Computed values

PBEsol+D3(BJ) run on BiSbSeTe₂ (space group C2/m), biaxially strained by -0.8% in the (100) plane finished: computed smallest direct gap = 0.157 eV
PBEsol run on Y₃AlN₄ (space group R3̄m) (remark: doubtful: it includes the strain energy of another functional's geometry) finished: formation energy = -1.6 eV/atom
r2SCAN run on MgZnSn₂O₆ (space group R3) finished: lowest optical phonon at the zone centre (negative if imaginary) = 129.1 cm⁻¹
r2SCAN run on dilithium oxide (space group Pn3̄m) finished: hole mass (harmonic mean over directions) = 2.110 m_e
PBEsol run on Au2ClI (space group R-3m) finished: density of states within about 0.2 eV of the Fermi level = 0.406 states/eV per atom, mean Fermi velocity = 4.422 10⁵ m/s
r2SCAN run on LiIn₅Se₈ (space group F4̄3m) (remark: doubtful: the gap is so narrow that the bands may be inverted) finished: mean electron effective mass = 0.07 m_e
revTPSS run on PbTiO₂S (space group Amm2), under an applied pressure of 12 GPa finished: volume = 14 Å³/atom
PBEsol run on bismuth scandium oxide (space group Pnma), -3% strain applied along the [100] axis finished: lattice constant a = 5.667 Å, lattice constant b = 8.072 Å, lattice constant c = 5.600 Å, density = 7.830 g/cm³, mean distance to the nearest neighbour = 2.130 Å, shortest distance from Sc to its first shell of neighbours = 2.087 Å
GW (G₀W₀@PBE) run on HfSnO₄ (space group Cmmm) finished: computed band gap = 3.7 eV
PBEsol run on Cr₅Te₈ (space group C2/m) finished: density of states within about 0.4 eV of the Fermi level = 0.410 states/eV per atom, spin polarisation near the Fermi level = 16.71 %, largest spin moment on one atom = 2.771 μB
LDA run on Al3InP4 (space group P-43m), +1% biaxial strain in the (001) plane finished: lowest optical phonon at the zone centre (negative if imaginary) = 94.44 cm⁻¹
r2SCAN run on MnTe (space group Fm-3m) finished: density of states at the Fermi level = 0.203 states/eV per atom, mean Fermi velocity = 3.972 10⁵ m/s, spin polarisation near the Fermi level = 73.19 %, shear modulus (Hill average) = 29.93 GPa, Young's modulus (Hill average) = 75.61 GPa, elastic constant C11 = 94.92 GPa; vs observed: MnTe (F-43m): Young's modulus = 34 GPa (film, nanoindentation on the)